First-principles data

| Compound | Space group | measured | Functional | Result |
|---|---|---|---|---|
| CsSmGeSe4 | P212121 | a = 6.707, b = 7.067, c = 18.334 Å (298 K, diffraction, on the paper's own axes) | r²SCAN | lattice constant a 6.802 Å; lattice constant b 7.136 Å; lattice constant c 18.549 Å |
| orthorhombic Cd$_{2}$SiO$_{4}$ | Fddd | a = 6.011 Å (single crystal, single-crystal X-ray diffraction, on the paper's own axes) | r2SCAN0 | lattice constant a 5.989 Å; lattice constant b 9.766 Å; lattice constant c 11.786 Å |
| orthorhombic SiSe$_{2}$ | Ibam | a = 5.76, b = 6.03, c = 9.76 Å (diffraction, on the paper's own axes) | r2SCANh | lattice constant a 6.223 Å; lattice constant b 10.059 Å; lattice constant c 5.867 Å |
| inverse spinel NiFe2O4 | Imma | - | BLYP | lattice constant a 5.959 Å; lattice constant b 5.993 Å; lattice constant c 8.386 Å |
| orthorhombic Pd$_{2}$Al intermetallic | Pnma | - | OFR2 | lattice constant a 5.396 Å; lattice constant b 4.051 Å; lattice constant c 7.781 Å |
| double perovskite AgTlCs2Br6 | - | a = 11.08 Å | B3LYP | lattice constant a 11.476 Å |
| tetragonal CsPb$_{2}$Br$_{5}$ | - | a = 8.476, c = 15.197 Å (powder XRD) | HSE06 | lattice constant a 8.553 Å; lattice constant c 15.981 Å |
| NiAs-type NiS | - | a = 3.439, c = 5.348 Å (NiAs type) | LDA | lattice constant a 3.381 Å; lattice constant c 5.006 Å |
| cubic perovskite KMgF$_{3}$ | - | a = 3.99 Å (cubic perovskite) | BLYP | lattice constant a 4.075 Å |
| monoclinic KBaB$_{5}$O$_{9}$ | P2$_{1}$/c | - | HSEsol | lattice constant a 6.642 Å; lattice constant b 14.431 Å; lattice constant c 8.460 Å; cell angle β 104.62 degrees |
| smithsonite (ZnCO3) | R-3c | a = 4.653, c = 15.025 Å (calcite type (smithsonite), 299 K, X-ray diffraction) | BLYP | lattice constant a 4.752 Å; lattice constant c 15.484 Å |
| tetragonal ThOS | P4/nmm | a = 3.95, c = 6.74 Å | BEEF-vdW | lattice constant a 3.992 Å; lattice constant c 6.820 Å |